First-principles data

PbSrSn2O6 (P4/mmm) | PBEsol | mean atomic volume: 13.5 Å^3/atom
t-HfO2 | PBE | mean atomic volume: 11.3 Å^3/atom [lab value: HfO2 (P21/c): volume 11.53 Å³/atom (diffraction)]
BaCaAl2Ga6 (C222) | PBE | mean atomic volume: 22.1 Å^3/atom
SnGeSi2O8 (C2) | MACE-MPA-0 (machine-learned potential) | mean atomic volume: 16.8 Å^3/atom
In4GaAs4Sb (R3m) | PET-OMAD-S (machine-learned potential) | mean atomic volume: 28.3 Å^3/atom
InYAl2N4 (P3m1) | MACE-MPA-0 (machine-learned potential) | mean atomic volume: 13.8 Å^3/atom
Zr3CN2 (P2_1/m) | PET-OMat-S (machine-learned potential) | mean atomic volume: 12.5 Å^3/atom
Ga2Al3P4As (Cm) | PBEsol | mean atomic volume: 20.8 Å^3/atom
wolframite-type MnWO4 | MACE-MPA-0 (machine-learned potential) | mean atomic volume: 12.4 Å^3/atom [lab value: volume 11.53 Å³/atom (diffraction)]
hexagonal close-packed Ir | PBEsol | mean atomic volume: 14.1 Å^3/atom [lab value: Ir (Fm-3m): volume 14.15 Å³/atom (diffraction)]
TaNb3AsP3 (Cm) | PBE | mean atomic volume: 16.4 Å^3/atom
rock-salt TiC (Fm-3m) | PET-OMAD-S (machine-learned potential) | mean atomic volume: 9.9 Å^3/atom [lab value: volume 10.13 Å³/atom (diffraction)]